DFT results

[PBEsol] Ge3N8Si3 (R-3m), Al substitutional on Si (6-fold site), 1/6 substitution (remark: doubtful: the moment doesn't fit the electron count, so bands are partly filled on this k-mesh): calculated largest energy gap near the Fermi level = 1.599 eV, calculated gap between the highest occupied and lowest unoccupied levels = 0.000 eV
[PBE0] Cd4SSe2Te (P3m1), neutral S vacancy, supercell size: 32 atoms: calculated largest energy gap near the Fermi level = 1.799 eV, calculated gap between the highest occupied and lowest unoccupied levels = 1.799 eV
[PBE0@PBE] bismuth oxyselenide (I4/mmm), neutral O vacancy, supercell size: 25 atoms: calculated largest energy gap near the Fermi level = 1.629 eV, calculated gap between the highest occupied and lowest unoccupied levels = 1.629 eV
[B3LYP] hexagonal germanium(IV) oxide: calculated largest energy gap near the Fermi level = 5.567 eV, calculated gap between the highest occupied and lowest unoccupied levels = 5.567 eV; vs measured: band gap = 6.6 eV (hexagonal, quartz type)
[r2SCAN] Cd2STe (R3m): calculated largest energy gap near the Fermi level = 0.499 eV, calculated gap between the highest occupied and lowest unoccupied levels = 0.499 eV
[PBEsol] cotunnite (PbCl2) (Pnma), Sb substituting for Pb, 12.5% Sb: calculated largest energy gap near the Fermi level = 2.025 eV, calculated gap between the highest occupied and lowest unoccupied levels = 0.606 eV; vs measured: PbCl2 (Pnma): band gap = 4.86 eV (probably a direct gap, at an unstated temperature, from optical spectra, on microcrystals embedded in NaCl)
[PBEsol] 3R-copper indium oxide, neutral In self-interstitial, supercell size: 28 atoms: calculated largest energy gap near the Fermi level = 0.362 eV, calculated gap between the highest occupied and lowest unoccupied levels = 0.000 eV
[r2SCAN] Ag2LiNaO2 (C2/c), Pb substitutional on Li, 1/4 substitution: calculated largest energy gap near the Fermi level = 1.361 eV, calculated gap between the highest occupied and lowest unoccupied levels = 0.000 eV
[PBE] beta-trigermanium tetranitride, neutral N vacancy (site 2 of 2), supercell size: 28 atoms: calculated largest energy gap near the Fermi level = 1.221 eV, calculated gap between the highest occupied and lowest unoccupied levels = 0.000 eV
[PBE0@PBE] MgO2Zn (P3m1), neutral O vacancy (next to 3 Mg and 1 Zn), supercell size: 36 atoms: calculated largest energy gap near the Fermi level = 3.152 eV, calculated gap between the highest occupied and lowest unoccupied levels = 3.152 eV; vs measured: Mg0.5Zn0.5O (alloy): band gap = 4.5 eV (film, metastable solid solution)
[PBEsol0] OsSi (R3), neutral Si vacancy (4-fold site), under +1% of biaxial strain in the (111) plane, 32-atom cell: calculated largest energy gap near the Fermi level = 0.240 eV, calculated gap between the highest occupied and lowest unoccupied levels = 0.000 eV; vs measured: undoped OsSi (cubic FeSi type, P213): band gap = 0.34 eV (300 K)
[PBE] tetralithium silicate (P-1), N substitutional on O (site 2 of 4), 1/16 substitution: calculated largest energy gap near the Fermi level = 3.459 eV
[HSE03] rock-salt BaSe (Fm-3m), neutral O interstitial, 32-atom cell: calculated largest energy gap near the Fermi level = 2.626 eV, calculated gap between the highest occupied and lowest unoccupied levels = 2.626 eV; vs measured: undoped BaSe (Fm-3m): band gap = 3.58 eV
[r2SCAN+D3(BJ)] SSb6Te8 (P-1), neutral Sb vacancy (next to 6 Te), supercell size: 30 atoms: calculated largest energy gap near the Fermi level = 0.371 eV, calculated gap between the highest occupied and lowest unoccupied levels = 0.000 eV
[PBE] BInP2 (P-4m2), Al substitutional on B, 1/8 substitution: calculated largest energy gap near the Fermi level = 0.382 eV, calculated gap between the highest occupied and lowest unoccupied levels = 0.382 eV
[rev-vdW-DF2] O3Pb2Zn (P4mm), In substitutional on Pb (site 3 of 4), doped with 25% indium: calculated largest energy gap near the Fermi level = 0.835 eV, calculated gap between the highest occupied and lowest unoccupied levels = 0.000 eV
[PBEsol] MgCdZnS3 (P3m1): calculated largest energy gap near the Fermi level = 1.685 eV, calculated gap between the highest occupied and lowest unoccupied levels = 1.685 eV
[PBE0@PBE] Al4Nb3O16Ta (Immm), neutral Nb on the Al site (site 2 of 2), supercell size: 24 atoms: calculated largest energy gap near the Fermi level = 2.536 eV, calculated gap between the highest occupied and lowest unoccupied levels = 2.178 eV
[r2SCAN] GeSi3 (R3m), neutral F at an interstitial site, supercell size: 32 atoms: calculated largest energy gap near the Fermi level = 0.788 eV, calculated gap between the highest occupied and lowest unoccupied levels = 0.000 eV
[PBEsol] GaInN2 (P3m1), C substitutional on N (site 3 of 6), 1/18 substitution: calculated largest energy gap near the Fermi level = 0.273 eV, calculated gap between the highest occupied and lowest unoccupied levels = 0.000 eV; vs measured: In0.5Ga0.5N (alloy, wurtzite, P63mc): band gap = 1.75 eV (film, 295 K, optical absorption)
[LDA] GaInS2 (P-6m2): calculated largest energy gap near the Fermi level = 0.760 eV, calculated gap between the highest occupied and lowest unoccupied levels = 0.760 eV
[LAK] Ge5Si3 (P3m1): calculated largest energy gap near the Fermi level = 0.905 eV, calculated gap between the highest occupied and lowest unoccupied levels = 0.905 eV
[PBE] GeO6Si2 (C2), neutral Ge vacancy, supercell size: 36 atoms: calculated largest energy gap near the Fermi level = 3.424 eV, calculated gap between the highest occupied and lowest unoccupied levels = 0.315 eV
[LDA] CdSSeTe2Zn3 (Cm): calculated largest energy gap near the Fermi level = 0.463 eV, calculated gap between the highest occupied and lowest unoccupied levels = 0.463 eV
[HSE06@PBE] hexagonal lithium iodate: calculated largest energy gap near the Fermi level = 4.627 eV, calculated gap between the highest occupied and lowest unoccupied levels = 4.627 eV; vs measured: band gap = 4.37 eV (room-temperature experimental gap)
[HSE06@PBE] ClGaTe, Sn substitutional on Ga in a sheet, 1/12 substitution: calculated largest energy gap near the Fermi level = 1.258 eV, calculated gap between the highest occupied and lowest unoccupied levels = 0.800 eV, net μ_spin per cell = 0.999 μ_B, largest local spin magnetic moment μ_spin = 0.138 μ_B
[PBEsol] Al2InN5Sc2 (R-3m), neutral Al vacancy, supercell size: 40 atoms (remark: doubtful: the moment doesn't fit the electron count, so bands are partly filled on this k-mesh): calculated largest energy gap near the Fermi level = 1.450 eV, calculated gap between the highest occupied and lowest unoccupied levels = 0.000 eV
[PBEsol] Al3GaN4 (P-43m), neutral Al vacancy, supercell size: 32 atoms: calculated largest energy gap near the Fermi level = 2.506 eV, calculated gap between the highest occupied and lowest unoccupied levels = 0.490 eV; vs measured: Al0.75Ga0.25N (alloy, wurtzite, P63mc): band gap = 5.25 eV (film, 300 K, deep-UV photoluminescence)
[HSE06@PBE] GeSiN2O (Cm): calculated largest energy gap near the Fermi level = 4.924 eV, calculated gap between the highest occupied and lowest unoccupied levels = 4.924 eV
[WC] cubic barium difluoride: calculated largest energy gap near the Fermi level = 6.881 eV, calculated gap between the highest occupied and lowest unoccupied levels = 6.881 eV; vs measured: band gap = 10.5 eV
[AM05] cubic SrTiO3 (Pm-3m), In substituting for Ti, 1 in 8: calculated largest energy gap near the Fermi level = 1.835 eV, calculated gap between the highest occupied and lowest unoccupied levels = 0.000 eV; vs measured: undoped SrTiO3 (Pm-3m): band gap = 3.2 eV (bulk)
[PBE0@PBE] wurtzite gallium monoarsenide (P6_3mc), Bi substitutional on As, biaxial ε∥ = -1.2% on (0001), doping level 1/36: calculated largest energy gap near the Fermi level = 1.673 eV, calculated gap between the highest occupied and lowest unoccupied levels = 1.673 eV; vs measured: undoped GaAs (cubic, F-43m): band gap = 1.42 eV (direct)